{"formula": "In5P2AsBi2", "sg": "R3m", "xc": "MACE-MPA-0 (machine-learned potential)", "volume [Å³/atom]": 31.9}
{"formula": "Zr2PdAu", "sg": "Fm-3m", "xc": "TM", "volume [Å³/atom]": 19.0}
{"formula": "Na2ScSbTe4", "sg": "P2/m", "xc": "DFT-PBEsol", "volume [Å³/atom]": 29.6}
{"formula": "Mo4CoSi", "sg": "I422", "xc": "DFT-PBEsol", "volume [Å³/atom]": 13.9}
{"formula": "Zn3CdO4", "sg": "Pmmm", "xc": "DFT-PBEsol", "volume [Å³/atom]": 10.6}
{"formula": "NiCu2Pt", "sg": "P4/mmm", "xc": "DFT-PBEsol", "volume [Å³/atom]": 12.1}
{"formula": "Hg2SeTe", "sg": "I-42d", "xc": "Stillinger-Weber (force field)", "volume [Å³/atom]": 30.8}
{"formula": "Ba2EuCaMg2", "sg": "I4/mmm", "xc": "DFT-HSE06", "remark": "not the ground state", "volume [Å³/atom]": 44.1}
{"formula": "MoPd4", "sg": "I4/m", "xc": "MEAM (force field)", "volume [Å³/atom]": 14.8}
{"formula": "NaCl-type indium monoselenide", "case": "(001) biaxial strain, ε = +0.75%", "xc": "TPSS", "remark": "doubtful: the k-mesh, or the interpolation on it, may be too coarse", "volume [Å³/atom]": 25.8}
{"formula": "ZrSnO4", "sg": "Cmmm", "xc": "rSCAN", "volume [Å³/atom]": 12.5}
{"formula": "CdSe", "sg": "P42/mnm", "xc": "DFT-r2SCAN", "volume [Å³/atom]": 30.3, "measured": "CdSe (P63mc): volume = 28.05 Å³/atom (diffraction)"}
{"formula": "CuMn2InS4", "sg": "I-42m", "xc": "B3LYP", "volume [Å³/atom]": 22.7}
{"formula": "In2Al2PSb3", "sg": "R3m", "xc": "DFT-r2SCAN", "volume [Å³/atom]": 29.8}
{"formula": "In3GaN2As2", "sg": "Cm", "xc": "BEEF-vdW", "volume [Å³/atom]": 21.0}
{"formula": "Sc2HfTe4", "sg": "Cmmm", "xc": "DFT-HSE06", "volume [Å³/atom]": 27.6}
{"formula": "Li2MgI4", "sg": "C2/m", "xc": "LC-ωPBE", "volume [Å³/atom]": 32.5}
{"formula": "K2MnF2Cl4", "sg": "I4/mmm", "xc": "DFT-HSE06", "volume [Å³/atom]": 24.0}
{"formula": "Cs2SbO3F", "sg": "I4mm", "xc": "SevenNet-0 (machine-learned potential)", "volume [Å³/atom]": 20.4}
{"formula": "AgPdO2", "sg": "Pmmm", "xc": "rMS-RPBEl", "volume [Å³/atom]": 14.0}
{"formula": "PtAg2Cu3", "sg": "P2/m", "xc": "BLYP", "volume [Å³/atom]": 15.4}
{"formula": "BaCuGe3", "sg": "I4mm", "xc": "r2SCAN+SOC", "volume [Å³/atom]": 21.2}
{"formula": "LiAg2NbSe4", "sg": "P-42m", "xc": "DFT (LDA)", "volume [Å³/atom]": 26.8}
{"formula": "SrBiO3", "sg": "R3", "xc": "r2SCAN+D3(BJ)-ATM", "volume [Å³/atom]": 16.0, "measured": "SrBiO3 (P21/c): volume = 15.38 Å³/atom (diffraction)"}
{"formula": "TiNi2Si2", "sg": "I4/mmm", "case": "at 10 GPa", "xc": "DFT-HSE06", "volume [Å³/atom]": 12.0}
{"formula": "ZnNi2Sb", "sg": "Fm-3m", "xc": "DFT (LDA)", "volume [Å³/atom]": 13.1}
{"formula": "Cd3HgSTe3", "sg": "P3m1", "xc": "PET-OMat-S+D3(BJ) (machine-learned potential)", "volume [Å³/atom]": 32.3}
{"formula": "Ba2SbAsO6", "sg": "Fm-3m", "xc": "r2SCAN+rVV10", "volume [Å³/atom]": 13.9}
{"formula": "Nb2CoNi3Si4", "sg": "C222", "xc": "DFT-PBEsol", "volume [Å³/atom]": 12.6}
{"formula": "Ga2TeSe", "sg": "P-6m2", "case": "+2.4% uniaxial strain along [11-20]", "xc": "rVV10", "volume [Å³/atom]": 28.8}
{"formula": "TaO (tantalum monoxide)", "sg": "P4/nmm", "case": "uniaxially strained by +1.2% along [001]", "xc": "DFT-PBEsol", "volume [Å³/atom]": 11.3, "measured": "unstrained TaO (Fm-3m): volume = 10.81 Å³/atom (diffraction)"}
{"formula": "Sr2OI2", "sg": "Ibam", "case": "(100) biaxial strain, ε = +1%", "xc": "SCAN+rVV10", "volume [Å³/atom]": 31.7, "measured": "unstrained Sr2OI2 (Ibam): volume = 31.09 Å³/atom (173 K, diffraction)"}